Simulation summary

Q: What does hybrid DFT (HSE06) give for substitutional gold on the palladium site (Au_Pd) in PdF4 (No. 109) (1 of 8 replaced)?
A: The a-axis length is 6.637 angstrom, the length of lattice vector c is 6.031 angstrom, the average distance from the impurity site to the 6 nearest atoms is 2.015 angstrom and the volumetric strain based on volume per atom is 1.482 %.

Task: estimate the MACE-MPA-0 (machine-learned potential) result for substitutional selenium on the phosphorus site (Se_P) (next to 3 Al and 1 In) in InAl3PAs3 (No. 156) (1 of 6 replaced).
Answer: substitutional energy -0.3 eV

Measurements on Cu3V2O8 (P-1) find a band gap of 2.18 eV (powder, diffuse reflectance).
Q: What does DFT (r2SCAN) give for α-Cu3V2O8?
A: The calculated largest gap near EF is 0.740 eV and the calculated energy gap between occupied and unoccupied states is 0.740 eV.

Task: estimate the DFT-PBEsol result for substitutional thallium on the aluminum site (Tl_Al) in Ca3AuAl3Ge2 (No. 157) (1 of 9 replaced).
Answer: substitutional energy 0.6 eV